Calculated properties

* LiGa3As2Te2 in P-4m2: hybrid DFT (HSE06) (remark: without LO-TO splitting) highest zone-center phonon frequency 367 cm-1
* orthorhombic Ba2Sc2AsP in No. 74: hybrid DFT (HSE06) density of states within about 0.4 eV of the Fermi level 0.581 states/eV per atom, highest zone-centre vibration of the computed cell 308.7 cm⁻¹, energy of mixing from BaScAs and BaScP in the P4/nmm structure 2.372 meV/atom
* γ-H2CdO2, +2% biaxial strain in the (001) plane: BEEF-vdW volume 11.0 Å³/atom; vs observed: unstrained H2CdO2 (Cm): volume 9.85 Å³/atom (diffraction)
* TiFeB2 in Amm2: PBEsol+DMFT calculated band gap 0.00 eV
* wurtzite CdSe in No. 186, -2.25% uniaxial strain along [11-20], other dimensions held: DFT (r2SCAN) mean distance to the nearest neighbour 2.636 Å, shortest distance from Cd to its first shell of neighbours 2.636 Å, longest distance from Cd to its first shell of neighbours 2.644 Å
* monoclinic CdHgVO4 in No. 8: DFT (r2SCAN) net magnetic moment 0.14 μB/atom
* trigonal TiWCrC3 in No. 156, on the lattice of TiWTaC3: WC net magnetic moment 0.34 μB/atom
* tetragonal Cs2HfCl4Br2 in No. 139: GW (G0W0 from PBE) calculated smallest direct gap 6.286 eV
* tetragonal Cs2MgH4 in No. 139: hybrid DFT (HSE06) volume 19.8 Å³/atom; vs observed: Cs2MgH4 (Pnma): volume 23.59 Å³/atom (diffraction)
* cubic Ba2IrZnO6 in No. 225, +2% biaxial strain in the (001) plane: DFT (LDA) (remark: not the ground state) net magnetic moment 0.21 μB/atom
* monoclinic BaSrTiSe4 in No. 11: MACE-MPA-0 (machine-learned potential) formation energy -1.66 eV/atom
* tetragonal CuGa5Te8 in No. 111: DFT (r2SCAN) calculated band gap 0.61 eV
* monoclinic GaAlNAs in No. 9: PET-OMat-S (machine-learned potential) (remark: without LO-TO splitting) highest zone-center phonon frequency 622 cm-1
* orthorhombic Ag2B in No. 71: hybrid DFT (HSE06) volume 14.7 Å³/atom
* rock-salt SnSb in Fm-3m: DFT-PBEsol density of states within about 0.4 eV of the Fermi level 0.430 states/eV per atom
* tetragonal MnFeZn4 in No. 123: PET-OMat-S (machine-learned potential) volume 13.6 Å³/atom
* CsCu2BiCl6 in R-3, -3% uniaxial strain along [0001], other dimensions held: RS-DDH calculated smallest direct gap 4.654 eV
* cubic Be5Pt in No. 216: DFT (r2SCAN) (remark: doubtful: the gap is so narrow that the bands may be crossed or inverted) calculated smallest direct gap 0.786 eV
* tetragonal NbRuRhAl in No. 99: DFT-PBEsol resistivity times mean free path, ρλ (mean over directions) 10.49 10⁻¹⁶ Ω m², resistivity times mean free path, ρλ (in the basal plane) 10.03 10⁻¹⁶ Ω m², resistivity times mean free path, ρλ (along c) 11.56 10⁻¹⁶ Ω m², Poisson's ratio (Hill average) 0.321, longitudinal speed of sound in a polycrystal 6.127 km/s, transverse speed of sound in a polycrystal 3.148 km/s
* trigonal SnC in No. 156: DFT (r2SCAN) calculated smallest direct gap 1.048 eV
* tetragonal BeMgCd2Te4 in No. 111, +1.6% biaxial strain in the (001) plane: DFT-PBEsol static dielectric constant 10.4
* trigonal HgZnSeTe in No. 156: PET-OMat-S (machine-learned potential) bulk modulus 40 GPa
* rhombohedral In3GaSe4 in No. 160: evGW0@r²SCAN calculated band gap 1.33 eV
* tetragonal Ag2RbPS4 in No. 121, on the lattice of Na2RbPS4: DFT (r2SCAN) (remark: without LO-TO splitting) highest zone-center phonon frequency 489 cm-1
* triclinic Li2TaNbO6 in No. 1: DFT (LDA) (remark: doubtful: it includes the strain energy of another functional's geometry) energy of mixing from LiTaO3 and LiNbO3 in the P-1 structure 0.609 meV/atom
* tetragonal CuNb2Sb3 in No. 115, +1.5% uniaxial strain along [001], other dimensions held: hybrid DFT (HSE06) calculated band gap 0.00 eV
* rhombohedral Na3Ag3Sb2 in No. 166: BLYP formation energy -0.36 eV/atom
* tetragonal SrMgAu2 in No. 123: DFT-PBEsol elastic constant C33 118.8 GPa, elastic constant C44 25.55 GPa, Drude plasma energy (mean over directions) 6.372 eV, Drude plasma energy (in the basal plane) 6.490 eV, Drude plasma energy (along c) 6.128 eV, resistivity times mean free path, ρλ (mean over directions) 11.01 10⁻¹⁶ Ω m²
* rhombohedral CaNiF6 in No. 148: DFT (LDA) volume 11.2 Å³/atom
* Mo2InGaO6 in Pm: hybrid DFT (HSE06) largest spin moment on one atom 1.316 μB
* orthorhombic Cd2Pb3S3Se2 in No. 44: GW (G0W0 from r²SCAN) calculated smallest direct gap 1.489 eV
* tetragonal Mo4VRu in No. 123, on the lattice of Nb4VRu: DFT-PBEsol density of states within about 0.2 eV of the Fermi level 1.008 states/eV per atom, Drude plasma energy (mean over directions) 3.921 eV, Drude plasma energy (in the basal plane) 4.301 eV, Drude plasma energy (along c) 3.023 eV, resistivity times mean free path, ρλ (mean over directions) 11.20 10⁻¹⁶ Ω m², resistivity times mean free path, ρλ (in the basal plane) 9.259 10⁻¹⁶ Ω m²